Computed values

YbNi2Si2 [I4/mmm], -0.75% biaxial strain in the (100) plane by MACE-MPA-0 (machine-learned potential) (remark: without LO-TO splitting) → top zone-centre optical mode 351 cm⁻¹
RhIn₂ [No. 36], [001] axis strained uniaxially by +1.5% by r²SCAN (remark: without LO-TO splitting) → top zone-centre optical mode 222 cm⁻¹
Cs₂Se [No. 43] by PBEsol (remark: without LO-TO splitting) → top zone-centre optical mode 99 cm⁻¹
Ag₂HgPbS₂Se₂ [No. 42] by PET-OMat-S (machine-learned potential) (remark: without LO-TO splitting) → top zone-centre optical mode 241 cm⁻¹
TaPt [No. 129], (100) in-plane biaxial strain of +1.5% by r²SCAN (remark: without LO-TO splitting) → top zone-centre optical mode 181 cm⁻¹
CdPb3Sn2S6 [Pm], at 3 GPa by SevenNet-0 (machine-learned potential) (remark: without LO-TO splitting) → top zone-centre optical mode 241 cm⁻¹
α-Ga₂O₃, (101̄0) in-plane biaxial strain of -1.2% by r²SCAN (remark: without LO-TO splitting) → top zone-centre optical mode 717 cm⁻¹; vs experiment: Ga2O3 (corundum, R-3c): highest zone-centre phonon 686.7 cm⁻¹ (film, Raman scattering)
Ta₄FeCo [No. 97], +3% [110]/[001] shear strain by EAM (force field) (remark: without LO-TO splitting) → top zone-centre optical mode 304 cm⁻¹
HRhS2 [Pmn21], -1% biaxial strain in the (010) plane by HSE06+D3 (remark: without LO-TO splitting) → top zone-centre optical mode 2673 cm⁻¹
MgY₃N [No. 221], (001) in-plane biaxial strain of -3% by PBEsol (remark: without LO-TO splitting) → top zone-centre optical mode 416 cm⁻¹
HfSe₂ [No. 186] by BEEF-vdW (remark: without LO-TO splitting) → top zone-centre optical mode 221 cm⁻¹
beta-V₂O₅ [No. 11], (001) in-plane biaxial strain of -2.4% by HSE06+D3(BJ) (remark: without LO-TO splitting) → top zone-centre optical mode 1167 cm⁻¹; vs experiment: unstrained V2O5 (P21/m): highest zone-centre phonon 1017 cm⁻¹ (powder, Raman spectroscopy)
PtRuCuAl3 [Pmm2] by PET-OMAD-S (machine-learned potential) (remark: without LO-TO splitting) → top zone-centre optical mode 370 cm⁻¹
FrCdCl₃ [No. 221], +1.5% [110]/[001] shear strain by r²SCAN (remark: without LO-TO splitting) → top zone-centre optical mode 222 cm⁻¹
Sc₂AgGa₃ [No. 25] by HSE06 (remark: without LO-TO splitting) → top zone-centre optical mode 243 cm⁻¹
PdSnBi₂ [No. 65], lattice parameters set to PdSnSb₂ values by LDA (remark: without LO-TO splitting) → top zone-centre optical mode 200 cm⁻¹
Al₃Ga₂N₄As [No. 160] by r²SCAN (remark: without LO-TO splitting) → top zone-centre optical mode 820 cm⁻¹
ordered AlAs₀.₂₅Sb₀.₇₅ [No. 25] by optB88-vdW (remark: without LO-TO splitting) → top zone-centre optical mode 342 cm⁻¹
MoNi₂Al [No. 123], +1.5% [110]/[001] shear strain by PBEsol (remark: without LO-TO splitting) → top zone-centre optical mode 333 cm⁻¹
Al5P3Sb2 [I-4m2] by r²SCAN (remark: without LO-TO splitting) → top zone-centre optical mode 437 cm⁻¹
two-layer pseudowollastonite (CaSiO₃), (001) in-plane biaxial strain of +2% by PBEsol (remark: without LO-TO splitting) → top zone-centre optical mode 1138 cm⁻¹
TiO₂ [No. 12], lattice parameters set to HfO₂ values by r²SCAN (remark: without LO-TO splitting) → top zone-centre optical mode 669 cm⁻¹; vs experiment: unstrained TiO2 (rutile, P42/mnm): highest zone-centre phonon 826 cm⁻¹ (B2g, highest Raman-active mode)
BClBrI [No. 11] by LDA (remark: without LO-TO splitting) → top zone-centre optical mode 894 cm⁻¹
SbRh3 [Pm-3m], -2.4% biaxial strain in the (001) plane by HISS (remark: without LO-TO splitting) → top zone-centre optical mode 279 cm⁻¹